First-principles data

[DFT (r2SCAN)] B33 HfNi: E_f = -0.51 eV/atom; vs measured: formation enthalpy -0.5006 eV/atom (298 K, direct synthesis calorimetry)
[DFT (r2SCAN)] Fe4Co3B2 (P4/mmm): E_f = -0.12 eV/atom
[DFT (r2SCAN)] La3Ti4O12 (R32): E_f = -3.56 eV/atom
[DFT (r2SCAN)] Pd₇In₃ (C2/m, monoclinic): E_f = -0.54 eV/atom
[DFT (r2SCAN)] TiTaC (P-3m1): E_f = -0.71 eV/atom
[DFT (r2SCAN)] LiHf₃Re₂ (Fd3̄m, cubic): E_f = -0.04 eV/atom
[DFT (r2SCAN)] Ti6Ge2Si (P-62m): E_f = -0.70 eV/atom
[r²SCAN+rVV10] Ba3ThN2Br (R3m): E_f = -1.19 eV/atom
[DFT (r2SCAN)] Sc₆ON₂ (P3̄m1, trigonal): E_f = -1.63 eV/atom
[DFT (r2SCAN)] Hf2WC3 (P63/mmc): E_f = -0.77 eV/atom
[DFT (r2SCAN)] tungsten trioxide (WO₃) (Pnma, orthorhombic): E_f = -2.23 eV/atom; vs measured: WO3 (P21/c): formation enthalpy -842.9 kJ/mol
[r²SCAN+rVV10] La₂NBr (R3̄m, rhombohedral): E_f = -1.73 eV/atom
[DFT (r2SCAN)] ScRh₄Si₂ (Pnma, orthorhombic): E_f = -1.03 eV/atom
[DFT (r2SCAN)] Ta₂Nb₁₀SnC₄P₇ (P6̄m2, hexagonal): E_f = -0.90 eV/atom
[DFT (r2SCAN)] ScZr₆N₈ (Fm3̄m, cubic): E_f = -1.90 eV/atom
[r²SCAN+rVV10] CdTh₆Te₅ (P4/mmm, tetragonal): E_f = -1.04 eV/atom
[r²SCAN+U] delafossite CuAlO2 (R-3m): E_f = -2.38 eV/atom
[DFT (r2SCAN)] ZrWRe (Imma, orthorhombic): E_f = -0.29 eV/atom
[DFT (r2SCAN)] Bi₂ReO₆ (I4/mmm, tetragonal): E_f = -1.53 eV/atom
[DFT (r2SCAN)] K₂La₂ZrO₆ (Cmcm, orthorhombic): E_f = -3.08 eV/atom
[DFT (r2SCAN)] NiAs-type ZrTe (P63/mmc): E_f = -0.96 eV/atom
[r²SCAN+rVV10] Y5C2Te3 (P63/mmc): E_f = -1.19 eV/atom
[DFT (r2SCAN)] Ta₃Re₂CoSi₂B (P6̄2m, hexagonal): E_f = -0.54 eV/atom
[DFT (r2SCAN)] LiSi2N3 (P31): E_f = -1.31 eV/atom